First-principles data

SevenNet-0 (machine-learned potential) run on ordered In0.75Ga0.25P0.75Sb0.25 (Amm2, no. 38) finished: atomic volume = 27.2 Å³/atom
DFT (LDA) run on Tl2MnBr6 (Fm-3m) finished: atomic volume = 26.2 Å³/atom
DFT (r2SCAN) run on Hf2Zr4GaSb2 (Amm2, no. 38) finished: atomic volume = 21.7 Å³/atom
PET-OMat-S (machine-learned potential) run on TaCo4 (I4/m, no. 87) finished: atomic volume = 12.0 Å³/atom
DFT (r2SCAN) run on Cd2Hg8Se3STe6 (Pm) finished: atomic volume = 32.7 Å³/atom
DFT (PBEsol) run on SrAg2AlSe4 (I222) finished: atomic volume = 23.8 Å³/atom
GAM run on zinc-blende indium monobismuthide finished: atomic volume = 43.9 Å³/atom; vs experimental value: InBi (P4/nmm): volume 29.88 Å³/atom (diffraction)
DFT (r2SCAN) run on V3SnGe5 (C2, no. 5) finished: atomic volume = 15.3 Å³/atom
DFT (PBEsol) run on CaAuP (P63/mmc, no. 194) finished: atomic volume = 20.3 Å³/atom; vs experimental value: volume 20.47 Å³/atom (diffraction)
PET-OMAD-S (machine-learned potential) run on Sr3Zn6Ga3PbGe2 (Fmm2, no. 42) finished: atomic volume = 20.6 Å³/atom
DFT (PBEsol) run on SrRhCoSn2 (P4/nmm) finished: atomic volume = 20.6 Å³/atom
DFT (PBEsol) run on La5NS4 (R-3m, no. 166) finished: atomic volume = 23.0 Å³/atom
optPBE-vdW run on Sn2GeTe2Se2 (C2/m, no. 12) (remark: doubtful: this method may have relaxed the cell to another structure than the given one) finished: atomic volume = 30.1 Å³/atom
PET-OMAD-S (machine-learned potential) run on ZrCuGa (F-43m, no. 216) finished: atomic volume = 17.2 Å³/atom
DFT (PBEsol) run on full-Heusler MnCo2Al finished: atomic volume = 11.1 Å³/atom
DFT (r2SCAN) run on Y3PtIn3Sn2 (P-62m, no. 189) finished: atomic volume = 24.4 Å³/atom